DFT results

According to DFT (r2SCAN), LaLiIn (P63/mmc, #194) has a mean density of states in a window of roughly ±0.2 eV centred on EF of 0.821 states/eV per atom. At the DFT (PBEsol) level, Sc2O3 (C2/m, #12) (under +2.4% shear between [001] and [010]) shows a mh* (harmonic average over directions) of 2.515 m_0, an E_strain of 1.424 meV per atom and a shear stress component of 1.593 GPa. According to hybrid DFT (HSE06), B5P2AsSb2 (R3m) (R3m order with 0% unlike pairs) has an a of 3.441 Å, a unit cell dimension c of 42.27 Å, a density of 4.993 g/cm3 and a mean nearest-neighbour (NN) spacing of 2.036 Å. According to DFT (LDA), WTiO4 (I41md, #109) has a mean density of states in a window of roughly ±0.4 eV centred on EF of 0.522 states/eV per atom. At the hybrid DFT (HSE06) level, LaNa2BiS4 (P-1, #2) (uniaxial strain ε = -3% along [001]) shows a calculated Eg (direct) of 3.425 eV. According to hybrid DFT (HSE06), Li3AcSb2 (P-3m1, #164) (remark: doubtful: it includes the strain energy of another functional's geometry) has a heat of formation of -1.01 eV per atom. According to hybrid DFT (HSE06), BeMg2SeTe2 (Imm2, #44) (under biaxial strain of +1.2% in the (010) plane) has a calculated band gap of 2.63 eV. At the revTPSS level, Ru2NiSi2 (I4mm, #107) shows a calculated band gap of 0.00 eV. According to r²SCAN+rVV10, C8H6CrO4 (P-1) has a calculated band gap of 3.13 eV. At the DFT (PBEsol) level, V5WRu4 (P4/mmm, #123) shows a C33 of 416.2 GPa, a C44 of 109.4 GPa, a Voigt-Reuss-Hill Poisson ratio ν_VRH of 0.326, a longitudinal sound velocity vl (polycrystalline) of 6.297 km/s, a polycrystalline transverse sound velocity of 3.200 km/s and a θD from elastic constants of 450.3 K. According to hybrid DFT (HSE06), LaPdGa (P-6m2, #187) has a mean density of states in a window of roughly ±0.2 eV centred on EF of 0.596 states/eV per atom and an average vF of 5.678 10⁵ m/s. At the DFT (PBEsol) level, U2IrC2 (I4/mmm, #139) (remark: without LO-TO splitting) shows an ω_max(Γ) of 651 cm^-1. According to DFT (PBEsol), LuNi2 Laves phase (Fd-3m, #227) (keeping the PuNi2 lattice) has a max. atomic spin moment ms of 0.000 Bohr magnetons, a Voigt-Reuss-Hill Poisson ratio ν_VRH of 0.312, a longitudinal sound velocity vl (polycrystalline) of 4.411 km/s, a polycrystalline transverse sound velocity of 2.305 km/s and a θD from elastic constants of 316.9 K. In experiments on unstrained LuNi2 (F-43m), the Debye temperature is 278 K (polycrystal, calorimetric, Cp/T against T² below 4 K). At the SCC-DFTB+LJ (tight binding) level, C34H22S4 (C2/m, #12) (external pressure of 0.5 GPa) (remark: doubtful) shows a mh* (harmonic average over directions) of 3.550 m_0. At the TASK level, C12F8N4S2 (C2/m, #12) (external pressure of 3 GPa) shows a calculated Eg (direct) of 0.579 eV. According to r²SCAN+D3(BJ), Hf3TaS2Te5Se (Pm, #6) (+3% biaxial strain in (010), no Poisson relaxation) has a mean density of states in a window of roughly ±0.4 eV centred on EF of 0.383 states/eV per atom, an E_strain of 10.41 meV per atom and a half-trace of the in-plane stress tensor (compression negative) of 1.877 GPa.